First-principles data

CaPtCdSn (#38) by MACE-MPA-0 (machine-learned potential) -> ΔH$_f$ -0.68 eV atom⁻¹
Pb$_2$BiTaO$_6$ (#25) by rev-vdW-DF2 -> ΔH$_f$ -1.85 eV atom⁻¹
Al$_2$PAs (#31) by DFT-LDA -> ΔH$_f$ -0.54 eV atom⁻¹
cubic GeTe (Fm-3m) by DFT (r2SCAN) (remark: doubtful: it includes the strain energy of another functional's geometry) -> ΔH$_f$ 0.02 eV atom⁻¹ [experimental value: GeTe (R3m): formation enthalpy = -33.5 kJ/mol]
Ag$_2$Ga$_2$SeS$_3$ (#1), ordered P1 structure with 50% unlike-atom pairs by MACE-MPA-0 (machine-learned potential) -> ΔH$_f$ -0.36 eV atom⁻¹
AlAgTe$_2$ (#113) by DFT (r2SCAN) -> ΔH$_f$ -0.22 eV atom⁻¹
β-trisilicon tetranitride, P63 starting geometry by DFT-LDA (remark: doubtful: it includes the strain energy of another functional's geometry) -> ΔH$_f$ -1.40 eV atom⁻¹ [experimental value: formation enthalpy = -828 kJ/mol, or -1.226 eV/atom (powder, 298.15 K, fluorine combustion calorimetry)]
Nb$_3$Al$_5$ (#47) by DFT (PBE) -> ΔH$_f$ -0.32 eV atom⁻¹
PdNi$_3$Al$_4$ (#123) by rVV10 -> ΔH$_f$ -0.69 eV atom⁻¹
In2GaAlS6 (Cm) by MACE-MPA-0 (machine-learned potential) -> ΔH$_f$ -0.66 eV atom⁻¹
Ga5AlP3Sb3 (R3) by revPBE (remark: doubtful: it includes the strain energy of another functional's geometry) -> ΔH$_f$ -0.20 eV atom⁻¹
ZrAlB4 (Pmmm) by PET-OMat-S (machine-learned potential) -> ΔH$_f$ -0.44 eV atom⁻¹
ScGe2GaS5 (P3m1) by DFT-LDA -> ΔH$_f$ -0.89 eV atom⁻¹
TiGa$_3$O$_6$ (#146) by DFT (PBE) -> ΔH$_f$ -2.02 eV atom⁻¹
Sb$_4$NCl (#156) by DFT (PBE) (remark: doubtful: it includes the strain energy of another functional's geometry) -> ΔH$_f$ 0.24 eV atom⁻¹
ZrPtS$_2$Te$_2$ (#8) by PET-MAD-S 1.6 (machine-learned potential) -> ΔH$_f$ -0.88 eV atom⁻¹